{"formula": "WMo2", "sg": "P-3m1", "xc": "r2SCAN+rVV10", "mean atomic volume [Å^3/atom]": 15.6}
{"formula": "corundum-type gallium sesquioxide", "case": "+1% [0001] uniaxial strain", "xc": "LDA", "mean atomic volume [Å^3/atom]": 9.6, "observed": "unstrained Ga2O3 (C2/m): volume 10.44 Å³/atom (273 K, diffraction)"}
{"formula": "Sn2AuCu2Ag", "sg": "I4mm", "xc": "PBEsol", "mean atomic volume [Å^3/atom]": 17.8}
{"formula": "Cr2CuScS4", "sg": "P4/mmm", "xc": "PBE", "mean atomic volume [Å^3/atom]": 16.6}
{"formula": "Fe2Co", "sg": "R32", "case": "-0.75% biaxial strain in the (0001) plane", "xc": "MEAM (force field)", "mean atomic volume [Å^3/atom]": 11.4}
{"formula": "cubic molybdenum monocarbide", "xc": "r2SCAN", "mean atomic volume [Å^3/atom]": 10.4}
{"formula": "ScBN2", "sg": "Cm", "case": "-2% biaxial strain parallel to (001)", "xc": "CHGNet 0.3.0 (machine-learned potential)", "mean atomic volume [Å^3/atom]": 9.5}
{"formula": "mercury(II) sulfate", "sg": "Pmn21", "xc": "MACE-MPA-0 (machine-learned potential)", "mean atomic volume [Å^3/atom]": 13.8, "observed": "volume 12.65 Å³/atom (diffraction)"}
{"formula": "carborundum", "sg": "Imm2", "xc": "PBE", "mean atomic volume [Å^3/atom]": 10.7, "observed": "SiC (R3m): volume 10.33 Å³/atom (diffraction)"}
{"formula": "In3Ag3Mg2", "sg": "P-6m2", "case": "-2.4% biaxial strain parallel to (0001)", "xc": "PET-OMat-S (machine-learned potential)", "mean atomic volume [Å^3/atom]": 20.5}
{"formula": "Sn2Cu3Ag3", "sg": "Pmm2", "case": "-0.75% biaxial strain parallel to (001)", "xc": "PET-OMAD-S (machine-learned potential)", "mean atomic volume [Å^3/atom]": 16.0}
{"formula": "WSSe", "sg": "P-3m1", "case": "+0.75% uniaxial strain along [11-20]", "xc": "PBE+D3(BJ)", "mean atomic volume [Å^3/atom]": 18.7}
{"formula": "2H-SnS2", "sg": "P-3m1", "case": "-1% biaxial strain in the (0001) plane", "xc": "PBE+D3(BJ)", "mean atomic volume [Å^3/atom]": 22.2}
{"formula": "Ir3Ni3GeSi2", "sg": "P-6", "case": "-2.25% biaxial strain in the (0001) plane", "xc": "PBE", "mean atomic volume [Å^3/atom]": 12.6}
{"formula": "Ti3C2Sn MAX phase", "sg": "P63/mmc", "xc": "PET-OMat-S (machine-learned potential)", "mean atomic volume [Å^3/atom]": 13.4}
{"formula": "NbW", "sg": "Pm-3m", "xc": "PBEsol", "mean atomic volume [Å^3/atom]": 16.4}